compound  space group  system  method  remark  result  measured
Co1 Fe2 Pd1  #47  -  PET-OMat-S (machine-learned potential)  -  B0 172 GPa  -
Ir2 Mg1 Mn5  #38  -  LAK  doubtful: it includes the strain energy of another functional's geometry  ΔHf -0.04 eV/atom  -
Co2 Fe2 Ni3 Pd1  #25  -  LDA (VWN)  -  computed band gap Eg 0.00 eV  -
tetragonal rutile tin dioxide  -  -  PET-OMAD-S (machine-learned potential)  -  ΔE relative to P6222 -490.5 meV atom⁻¹  -
germanium-I  -  -  DFT (LDA)  -  B0 73 GPa  bulk modulus 77 GPa (diamond cubic)
Nb2WMoS8  Pmm2  +3% uniaxial strain along [100], other dimensions held  GFN1-xTB (tight binding)  doubtful: this method may have relaxed the cell to another structure than the given one  density of states within about 0.4 eV of the Fermi energy 0.583 states/eV per atom; E(ε) − E(0) 6.188 meV atom⁻¹; σ (uniaxial, tension positive) 3.566 GPa  -
Ca2 Cl1 F3  #160  at a pressure of 4 GPa  DFT-PBEsol  -  me* 0.57 m_0  -
Al1 N2 Ni6 Tl1  #123  +0.75% equibiaxial strain in (001)  DFT-PBEsol  -  a-axis length 3.811 Å; lattice constant c 7.549 Å; volumetric mass density 9.264 g/cm3; ⟨dNN⟩ 2.045 Å; d_min(Al–first shell) 2.569 Å; longest Al bond length in the first coordination shell 2.695 Å  -